* Ca(SCN)$_{2}$ in P4$_{2}$/nmc: r²SCAN+rVV10 atomic volume 18.1 Å3/atom [expt.: Ca(SCN)2 (C2/c): volume 17.37 Å³/atom (diffraction)]
* high-temperature LaIr$_{2}$Si$_{2}$: time-dependent LDA energy loss at the strongest EEL peak by time-dependent density functional theory 26.5 eV
* Sr$_{2}$BeGa$_{2}$Si in P$\bar{6}$m2: phonons alone in r²SCAN, at 300 K mean free path of conduction electrons at 300 K with the r2SCAN meta-GGA 9.2 nm
* Li$_{3}$In in Fm$\bar{3}$m: a learned potential, quasi-harmonic to first order, on a structure that the potential relaxed and DFT didn't average linear thermal expansion coefficient at 300 K (machine-learning potential) 31.8 ppm/°C, Grüneisen parameter γ at 300 K (MLIP) 1.13, thermal pressure coefficient at 300 K from a machine-learning potential 2.29 MPa/K, linear thermal expansion coefficient along the a axis at 300 K from a machine-learning potential 31.8 ppm/°C, linear thermal expansion coefficient along the b axis at 300 K from a machine-learned potential 31.8 ppm/°C, coefficient of linear thermal expansion parallel to c at 300 K (machine learning force field) 31.8 ppm/°C
* TlOBr in R$\bar{3}$m: r²SCAN+rVV10 atomic volume 20.4 Å3/atom
* BeB in P2$_{1}$3: r²SCAN crystallographic density D$_{x}$ 2.34 g/cc, atomisation energy per atom 4.24 eV/atom, electronic density of states at the Fermi level N(E$_{F}$) 0.214 per eV per atom
* SrGaAsO in R3m: r²SCAN calculated Kane energy E$_{P}$ of the lowest direct interband transition 13.47 eV
* CuAlSi$_{2}$As$_{4}$ in I$\bar{4}$, gap: HSE06, wavelength: 589, thickness: 500: r²SCAN with independent particles and HSE06's gap high-frequency dielectric constant ε$_{∞}$ in the independent-particle approximation 11.20
* K$_{2}$NiP$_{2}$ in Cmcm: r²SCAN crystallographic density D$_{x}$ 2.71 g/cc, decomposition energy ΔE$_{d}$ (compound minus competing phases) -35 meV per atom, atomisation energy per atom 3.21 eV/atom
* RhAs3 in Im-3: r²SCAN ΔH$_{f}$ -0.49 eV/atom
* BaNi$_{2}$Ge in P6$_{3}$/mmc: r²SCAN crystallographic density D$_{x}$ 6.63 g/cc, decomposition energy ΔE$_{d}$ (compound minus competing phases) 38 meV per atom, atomisation energy per atom 4.18 eV/atom, electronic density of states at the Fermi level N(E$_{F}$) 0.71 per eV per atom
* HgIn2Se4 in Pc: r²SCAN+rVV10 atomic volume 28.5 Å3/atom [expt.: HgIn2Se4 (I-4): volume 28.00 Å³/atom (diffraction)]